ε-Cu3Sn [#59], -0.8% (001) biaxial strain | r2SCAN meta-GGA | lattice constant a 4.246 Å | unit-cell parameter b 5.433 Å | c-axis length 4.841 Å | ρ_calc 9.200 g/cm3 | mean NN distance 2.606 Å | smallest first-neighbour distance of tin 2.696 Å; vs observed: Cu3Sn (Pmmn): a = 4.32, b = 5.49, c = 4.74 Å (diffraction, on the paper's own axes); unstrained Cu3Sn (orthorhombic Cu3Ti type, Pmmn): density = 8.9 g/cm³